Simulation summary

## cubic boron antimonide
DFT-PBE results
formation energy from the elements: 0.37 eV per atom

## aluminum iodide [P2_1/c]
LAK results
formation energy from the elements: -0.70 eV per atom
experimental value: formation enthalpy = -75.2 kcal/mol (298 K)

## ReB4 [P63/mmc]
DFT-PBE results
formation energy from the elements: -0.19 eV per atom

## Ni2P [P-62m]
DFT (LDA) results
formation energy from the elements: -0.59 eV per atom
experimental value: formation enthalpy = -44 kcal/mol, or -0.636 eV/atom (298 K)

## K2Mn(SO4)2·2H2O [P-1]
HSE06+D3 results
remark: D3 may have made this false
formation energy from the elements: -1.67 eV per atom
experimental value: K2Mn(SO4)2(H2O)2 (phase not stated): formation enthalpy = -743.7 kcal/mol (298 K)

## Mo5Ge3 [P63/mcm]
r2SCAN-L results
formation energy from the elements: 0.03 eV per atom

## AlB2-type lutetium diboride [P6/mmm]
MS2 results
formation energy from the elements: -0.70 eV per atom

## jamesonite Pb4FeSb6S14
rVV10 results
formation energy from the elements: -0.39 eV per atom

## α-K2Hg3Sn2S8
SCAN results
formation energy from the elements: -0.63 eV per atom

## wurtz-stannite copper zinc silicon sulfide
RPBE results
formation energy from the elements: -0.50 eV per atom

## molybdenum tribromide [Pmmn]
DFT (LDA) results
formation energy from the elements: -0.53 eV per atom
experimental value: MoBr3 (phase not stated): formation enthalpy = -284 kJ/mol (298 K)

## rubidium tetrachloroaurate [C2/c]
BLYP results
formation energy from the elements: -1.01 eV per atom
experimental value: formation enthalpy = -614 kJ/mol (isoperibol solution calorimetry)

## RbPb2Br5 [I4/mcm]
vdW-DF2 results
formation energy from the elements: -1.25 eV per atom

## barium titanium germanate [Cmm2]
r2SCANh results
formation energy from the elements: -2.72 eV per atom

## cadmium silicon phosphide [I-42d]
PBE0 results
formation energy from the elements: -0.28 eV per atom
experimental value: formation enthalpy = -108.8 kJ/mol

## lithium manganese phosphate [Pnma]
HSEsol results
formation energy from the elements: -2.46 eV per atom